First-principles data

According to HISS+SOC, TiTa2Mn (P4/mmm) has a lowest optical phonon at the zone centre (negative if imaginary) of 116.2 cm⁻¹. At the PBEsol level, Ba4AsSe2I (P2/m) (remark: doubtful: the gap is so narrow that the bands may be inverted) shows an electron effective mass of 0.32 m_e. According to r2SCAN, Cu₃In₂Te₂ (R3̄m, No. 166) has a density of 7.133 g/cm³, a mean distance to the nearest neighbour of 2.645 Å, a lattice constant a of 5.920 Å, a lattice constant c of 15.54 Å and a mean distance from the Cu site to its 10 nearest neighbours of 2.895 Å. At the HSE06 level, Ni₃CuAl₄ (P4/mmm, No. 123) (remark: without LO-TO splitting) shows a highest zone-center phonon of 361 cm-1. According to r2SCAN+rVV10, Ti₂Co (I4/mmm, No. 139) (external pressure of 8 GPa) has a density of states within about 0.2 eV of the Fermi level of 0.731 states/eV per atom, a mean Fermi velocity of 3.565 10⁵ m/s, a spin polarisation near the Fermi level of -0.44 % and a largest spin moment on one atom of 1.094 μB. At the PBEsol+SOC level, CoB (P6̄m2, No. 187) shows a density of states within about 0.2 eV of the Fermi level of 0.425 states/eV per atom and a mean Fermi velocity of 2.218 10⁵ m/s. At the r2SCAN+SOC level, BeZn₂Te₃ (P3m1, No. 156) (external pressure of 1 GPa) shows a volume of 26 Å³/atom. At the PBEsol level, KYS₂ (R3̄m, No. 166) (ε_biax = +1% in the (112̄0) plane) shows a static dielectric constant of 12. At the LDA level, Cu2InGaTe4 (I-42m) (remark: without LO-TO splitting) shows a highest zone-center phonon of 222 cm-1. According to PET-OMAD-S (machine-learned potential), stannite Cu₂CdGeS₄ has a formation energy of -0.4 eV/atom. At the r2SCAN+D3(BJ) level, La₂AsBr₂ (C2/m, No. 12) shows a volume of 32 Å³/atom. According to HSE12s, Pd₅Sn (C2/m, No. 12) has a volume of 16 Å³/atom. At the PET-OMAD-S (machine-learned potential) level, Mg₂TiGeSe₆ (R3, No. 146) shows an elastic constant C44 of 19.60 GPa, a Poisson's ratio (Hill average) of 0.345, a longitudinal speed of sound in a polycrystal of 4.292 km/s, a transverse speed of sound in a polycrystal of 2.089 km/s and an elastic Debye temperature of 249.2 K. At the SCAN0 level, AgCuZnSiSe₄ (I4̄, No. 82) shows a volume of 22 Å³/atom. At the PBEsol level, CuIn₂SnBi (P3m1, No. 156) (remark: without LO-TO splitting) shows a highest zone-center phonon of 168 cm-1. At the WC level, Mg2AsCl (P4/mmm) shows a volume of 20 Å³/atom. At the PBEsol level, ZrCuSi₂ (P4/nmm, No. 129) shows a formation energy of -0.6 eV/atom. In experiments on WN (P-6m2), the volume is 10.23 Å³/atom (diffraction). At the PBEsol level, WN (Pnma, No. 62) shows a volume of 10 Å³/atom. As measured, KBiSe2 (R-3m) at ambient pressure has a volume of 30.22 Å³/atom (298 K, diffraction). According to r2SCAN, KBiSe₂ (R3m, No. 160) (external pressure of 3 GPa) has a volume of 29 Å³/atom. At the BLYP level, TiRh₂ (Cmmm, No. 65) (ε_biax = +1% in the (001) plane) shows a volume of 15 Å³/atom. At the PET-OMat-S (machine-learned potential) level, Ni₃AgN (Pm3̄m, No. 221) (ε_biax = +1.5% in the (001) plane) (remark: without LO-TO splitting) shows a highest zone-center phonon of 537 cm-1. According to PBEsol, CsNa₂TlCl₄ (P2/m, No. 10) has an electron effective mass of 0.62 m_e. At the r2SCAN level, Ga3AlN2As2 (Cm) shows a density of states within about 0.2 eV of the Fermi level of 0.102 states/eV per atom. According to PBEsol, ScGaAlN₃ (Imm2, No. 44) (+1.5% [010] uniaxial strain, lateral dimensions fixed) has an energy relative to the unstrained cell of 2.115 meV/atom and a uniaxial stress, positive in tension of 4.749 GPa. According to r2SCAN+D3(BJ)-ATM, RbBa₂TaO₅ (Immm, No. 71) has a mean electronic relative permittivity of 3.863 and a long-wavelength refractive index (mean over directions) of 1.965. According to r2SCAN, Cr6PdPtN2 (Fm-3m) has a formation energy of -0.1 eV/atom. At the r2SCAN level, Ni₂Cu₂Sn (I4mm, No. 107) shows a lowest optical phonon at the zone centre (negative if imaginary) of 110.2 cm⁻¹. According to PET-OMat-S (machine-learned potential), RuIr₂CuAl₄ (P4mm, No. 99) has a shear modulus (Hill average) of 93.57 GPa, a Young's modulus (Hill average) of 240.6 GPa, an elastic constant C11 of 291.7 GPa, an elastic constant C12 of 129.9 GPa, an elastic constant C13 of 144.4 GPa and an elastic constant C33 of 263.3 GPa. Experiment gives KZnF3 (Pm-3m) a = 4.056 Å and a density of 4.02 g/cm³ (perovskite). According to r2SCAN, cubic perovskite KZnF₃ has a lattice constant a of 4.051 Å, a density of 4.034 g/cm³, a mean distance to the nearest neighbour of 2.193 Å and a mean distance from K to its 12 nearest neighbours of 2.864 Å. According to DD-PBE0, PbSn₄O₉ (C2, No. 5) has a calculated band gap of 4.5 eV. At the HSE06 level, MgCdO2 (R-3m) (+2.4% biaxial strain in the (0001) plane) shows a calculated band gap of 2.7 eV. At the PET-OMat-S (machine-learned potential) level, Hf₂Si₃C₅ (Imm2, No. 44) shows a formation energy of -0.2 eV/atom.